Computed values

LuH2O2Cl (space group P2_1/m), (010) slab, d_slab = 3.5 Å by r2SCAN+D3(BJ)+SOC (remark: doubtful: it includes the strain energy of another functional's geometry) => specific surface energy 0.50 J m-2
CuIn (space group I4/m), (100) surface, 4.7 Å film by DFT (PBEsol) => density of states within about 0.2 eV of the Fermi energy 0.533 states/eV per atom
NpNi2Ge2 (space group I4/mmm), (100) surface, 8.0 Å film by DFT (PBEsol) (remark: not the ground state) => net spin moment 0.78 μB/atom
BaVF6 (space group R-3m), (11-20) surface, 3.7 Å film by DFT (PBEsol) => maximum local spin moment 0.810 Bohr magnetons
SrCuGe (space group P4/nmm), neutral Cu vacancy (V_Cu), supercell of 24 atoms by DFT (r2SCAN) => density of states within about 0.4 eV of the Fermi energy 0.538 states/eV per atom
monoclinic Y2O3 (space group C2/m), (001) surface, 14.0 Å film by hybrid DFT (HSE06) => ionization potential 3.19 eV
Mn2ZnC (space group R-3m), (11-20) surface, 8.4 Å film by hybrid DFT (HSE06) (remark: doubtful: it includes the strain energy of another functional's geometry) => specific surface energy 1.92 J m-2
AuCuSi (space group F-43m), (110) slab, d_slab = 4.0 Å by DFT (r2SCAN) => WF 4.65 eV
FeIr3Zn2 (space group Cmmm) by DFT (PBEsol) => net spin moment 0.64 μB/atom
hexagonal perovskite Ba5Ta4O15, Hf replacing Ta (Hf_Ta) (3-fold site), substitution level 1/4 by DD-r2SCANH => calculated width of the largest electronic gap close to EF 3.727 eV, calculated occupied-unoccupied gap 0.000 eV, total spin magnetic moment of the cell 1 Bohr magnetons, maximum local spin moment 0.324 Bohr magnetons; vs measured: undoped Ba5Ta4O15 (P-3m1): band gap 3.98 eV (powder, UV-vis diffuse reflectance)
Ca3Ir2Ga (space group R-3c), Ge replacing Ga (Ge_Ga), substitution level 1/4 by r2SCAN+SOC => density of states within about 0.4 eV of the Fermi energy 0.512 states/eV per atom
V2WSi2 (space group P4/mbm), (100) slab, d_slab = 12.9 Å by DFT (r2SCAN) => mean nearest-neighbor separation 2.427 Å, slab thickness d between the centres of the outermost atoms 11.59 Å, smallest interatomic separation 2.357 Å
RbNaHg2Br6 (space group R-3), (11-20) surface, 3.6 Å film by DFT (PBEsol) (remark: doubtful: the cells may differ in a second way, such as a distortion that only some of them made, so their differences needn't come from the stated change) => specific surface energy 0.09 J m-2
Nb7Mo5 (space group Cmmm), neutral Mo vacancy (V_Mo) (next to 8 Nb), supercell of 24 atoms by r2SCAN+rVV10 => density of states within about 0.4 eV of the Fermi energy 0.838 states/eV per atom
MgCd2Zn2Se5 (space group R3m), (11-20) surface, 4.1 Å film by r2SCAN+D3(BJ)-ATM => E_vac − E_CBM 3.43 eV
NiAs-type TiSe (space group P63/mmc), (11-20) surface, 8.4 Å film by DFT (PBEsol) => density of states within about 0.2 eV of the Fermi energy 0.826 states/eV per atom